formula, space group, system, theory, remark, result, measured
Sc3GaN4, P4/mmm, +2.4% shear strain between [100] and [001], SevenNet-l3i5 (machine-learned potential), -, energy relative to the unstrained cell 2.686 meV/atom; shear stress 3.202 GPa, -
Y3AlN4, R-3m, -, LDA, -, bulk modulus 192 GPa, -
tetragonal lead titanate, #99, -, GGA-PBEsol, doubtful, static permittivity 78.3, "static permittivity 190 (ceramic, bulk)"
Li₄NbO₆Y, #5, -, LAK, -, calculated band gap 4.15 eV, -
4H-silicon carbide, -, external pressure of 9 GPa, GGA-PBE, without LO-TO splitting, top optical phonon 933 cm-1, "SiC (3C (zinc blende), F-43m) at ambient pressure: highest zone-centre phonon 797.5 cm⁻¹ (292 K, FTIR reflectance)"
BiBr₃CuRb₄, #187, -, GGA-PBE, -, density of states within about 0.2 eV of the Fermi level 0.311 states/eV per atom, -
γ-copper(I) bromide, -, "+2% uniaxial deformation along [111], cell otherwise fixed", GGA-PBEsol, -, mean distance to the nearest neighbour 2.431 Å; shortest distance from Br to its first shell of neighbours 2.431 Å; longest distance from Br to its first shell of neighbours 2.435 Å, -
paraelectric lithium niobate, -, -3% equibiaxial strain in (0001), WC, -, "energy relative to the unstrained cell 17.77 meV/atom; mean in-plane stress, positive in tension -9.316 GPa", -
N₆Nb₅Ta, #189, +1.6% equibiaxial strain in (0001), CHGNet 0.3.0 (machine-learned potential), -, "energy relative to the unstrained cell 2.498 meV/atom; mean in-plane stress, positive in tension 2.363 GPa", -
Al₅P₃Sb₂, #160, -, r2SCAN+D3(BJ), doubtful: it includes the strain energy of another functional's geometry, energy of formation -0.44 eV/atom, -
β-iron monoboride, #62, -, MACE-MPA-0 (machine-learned potential), -, volume 7.8 Å³/atom, "volume 8.23 Å³/atom (300 K, diffraction)"
C₂NbSi, #186, -, GGA-PBE, -, density 4.843 g/cm³; mean distance to the nearest neighbour 1.966 Å; lattice constant a 3.223 Å; lattice constant c 11.05 Å; mean distance from the Nb site to its 4 nearest neighbours 2.089 Å, -